DFT results

compound & space group & system & measured & theory & remark & result \\
\hline
Bi2Si2O7 & C2/m & - & - & GW (G0W0@HSE06) & - & calculated band gap E$_{g}$ 4.18 eV \\
tetragonal SrAu$_{2}$Zn$_{2}$ & I4/mmm, #139 & - & - & HSE & - & compression modulus 63 GPa \\
cubic BaSrSi & F-43m, #216 & neutral Sr vacancy ($\mathrm{V_{Sr}}$), 24-atom cell, from the pure elements & - & r²SCAN & - & formation energy E$_{f}$ 2.10 eV \\
tetragonal V$_{4}$Pt$_{5}$Au & P4/mmm, #123 & - & - & WC & - & DOS within ~0.2 eV of E$_{F}$ 0.710 states/eV per atom \\
Al2SSe2 & Imm2 & - & - & GGA-PBEsol & - & lowest zone-centre optic mode frequency (negative when imaginary) 84.10 cm^-1 \\
orthorhombic ordered Mg$_{0.5}$Zn$_{0.5}$O & Cmmm, #65 & neutral Zn vacancy ($\mathrm{V_{Zn}}$) (site 2 of 2), 24-atom cell & - & AK13 & doubtful & net spin magnetisation per cell 0.260 μB; largest local spin magnetic moment μ$_{spin}$ 0.192 μB \\
Pd4SiP & Fddd & Pb substituting for Si, 1 in 4 & - & LAK & doubtful: it includes the strain energy of another functional's geometry & ΔE$_{sub}$ 1.38 eV \\
triclinic SrBiBS$_{4}$ & P-1, #2 & neutral H interstitial ($\mathrm{H_{i}}$), 28-atom cell, from the pure elements & - & HSE & doubtful: it includes the strain energy of another functional's geometry & formation energy E$_{f}$ 1.77 eV \\
tetragonal RuZn$_{4}$ & I4/m, #87 & Al incorporated on the Zn sublattice ($\mathrm{Al_{Zn}}$), 1 in 20 & - & r²SCAN & - & DOS within ~0.4 eV of E$_{F}$ 0.345 states/eV per atom \\
Fe2Co3Ni2 & C2/m & (100) surface, 3.8 Å film & - & HSE & - & calculated band gap E$_{g}$ 0.00 eV \\
monoclinic H$_{2}$Cu$_{3}$O$_{2}$F$_{4}$ & P2$_{1}$/c, #14 & neutral O vacancy ($\mathrm{V_{O}}$), 44-atom cell & - & HSE & not the ground state; doubtful & calculated maximum bandgap in the neighbourhood of the Fermi energy 0.681 eV \\
monoclinic potassium trifluorostannate(II) & P2$_{1}$/m, #11 & Sr incorporated on the K sublattice ($\mathrm{Sr_{K}}$), 1 in 6 & - & HSE & - & ΔE$_{sub}$ -0.66 eV \\
cubic Ti$_{3}$Ir(110) surface & Fm-3m, #225 & 6.6 Å film & - & GGA-PBEsol & - & DOS within ~0.2 eV of E$_{F}$ 1.486 states/eV per atom \\
monoclinic strontium tungstate & C2/c, #15 & Bi incorporated on the W sublattice ($\mathrm{Bi_{W}}$), 1 in 4 & - & r2SCAN+rVV10 & - & net spin magnetisation per cell 1 μB; largest local spin magnetic moment μ$_{spin}$ 0.271 μB \\
FeIr$_{2}$Pt & - & film with its surfaces parallel to the (100) planes, about 8 Å thick, with Co for the outermost Fe & - & HSE & - & calculated band gap E$_{g}$ 0.00 eV \\
ZnV2O4 & I41/amd & K substituting for V, 1 in 8 & - & vdW-DF2 & not the ground state & DOS within ~0.4 eV of E$_{F}$ 0.525 states/eV per atom; spin polarization around the Fermi energy 79.94 %; net spin magnetisation per cell 11.98 μB; largest local spin magnetic moment μ$_{spin}$ 1.750 μB \\
Cr2InCl6 & P-31m & (11-20) surface, 12.4 Å film & - & HSE & - & VBM depth below vacuum 6.89 eV \\
CeAgGe & - & film with its surfaces parallel to the (11-20) planes, about 9 Å thick & - & GGA-PBEsol & - & largest local spin magnetic moment μ$_{spin}$ 0.870 μB \\
tetragonal Sn$_{3}$Si$_{11}$ & I-4m2, #119 & neutral Si-on-Sn antisite ($\mathrm{Si_{Sn}}$) (site 1 of 2), 28-atom cell & - & TASK & - & calculated maximum bandgap in the neighbourhood of the Fermi energy 0.578 eV; calculated gap between the highest occupied and lowest unoccupied levels 0.578 eV \\
monoclinic Ba$_{3}$Pd$_{2}$Zn$_{4}$(110) surface & C2/m, #12 & 8.3 Å film & - & r²SCAN & - & work function 2.75 eV \\
Sc5Sb4Se & Immm & - & - & r²SCAN & - & calculated band gap E$_{g}$ 0.00 eV \\
tetragonal Co$_{2}$PtNiAl$_{2}$ & P4mm, #99 & - & - & MACE-MPA-0 (machine-learned potential) & - & single-crystal elastic constant C44 129.1 GPa; Poisson's ratio from the Hill-averaged bulk and shear moduli 0.318; isotropic aggregate V$_{P}$ 5.507 km s⁻¹; polycrystalline transverse sound velocity 2.842 km s⁻¹; θ$_{D}$^el 410.7 K \\
ScAgZn2 & Fm-3m & (110) surface, 9.0 Å film & - & HSE & - & work function 3.89 eV \\
tetragonal MgPbP$_{2}$ & I-42d, #122 & - & - & PET-OMat-S+D3(BJ) (machine-learned potential) & - & single-crystal elastic constant C44 28.83 GPa; largest normal-mode wavenumber at the simulation cell's Brillouin-zone center 364.4 cm^-1; Poisson's ratio from the Hill-averaged bulk and shear moduli 0.334; isotropic aggregate V$_{P}$ 4.085 km s⁻¹; polycrystalline transverse sound velocity 2.039 km s⁻¹; θ$_{D}$^el 229.7 K \\
tetragonal Cu$_{2}$InBi$_{2}$Se$_{2}$O$_{4}$ & I4/mmm, #139 & Sn incorporated on the Bi sublattice ($\mathrm{Sn_{Bi}}$), 1 in 8 & - & r2SCAN+rVV10 & - & DOS within ~0.4 eV of E$_{F}$ 0.237 states/eV per atom \\
ordered InSe$_{0.75}$S$_{0.25}$ & - & 2D sheet & - & HSE & - & unit cell dimension a 4.000 angstrom; b lattice parameter 6.924 angstrom; thickness between the outermost atoms 5.350 angstrom \\
trigonal Sc$_{2}$Ni$_{6}$Si(0001) surface & P-3m1, #164 & 15.9 Å film & - & SG4 & - & work function 4.55 eV \\
ilmenite-type zinc metatitanate & R-3, #148 & Co incorporated on the Zn sublattice ($\mathrm{Co_{Zn}}$), 1 in 8 & - & OFR2 & doubtful: it includes the strain energy of another functional's geometry & ΔE$_{sub}$ 1.19 eV \\
tetragonal CsNaSe & P4/nmm, #129 & neutral H interstitial ($\mathrm{H_{i}}$), 24-atom cell & - & MS0 & - & net spin magnetisation per cell 1 μB; largest local spin magnetic moment μ$_{spin}$ 0.221 μB \\
monoclinic Mo$_{3}$S$_{3}$SeTe$_{2}$ & Cm, #8 & 2D sheet, 2 layers & - & r2SCAN+D3(BJ) & - & cleavage energy 0.51 J/m^2 \\
scheelite-type ScVO4 & I41/a & (001) surface, 10.5 Å film & bulk ScVO4 (I41/amd): optical gap 3.49 eV (77 K, lowest band of the luminescence excitation spectrum) & DFT-LDA & - & calculated minimum vertical band gap 2.485 eV \\
CaCu4Zn2 & I4/mmm & (101) surface, 7.8 Å film & - & r2SCAN+D4 & - & E$_{surf}$ 1.59 J/m^2 \\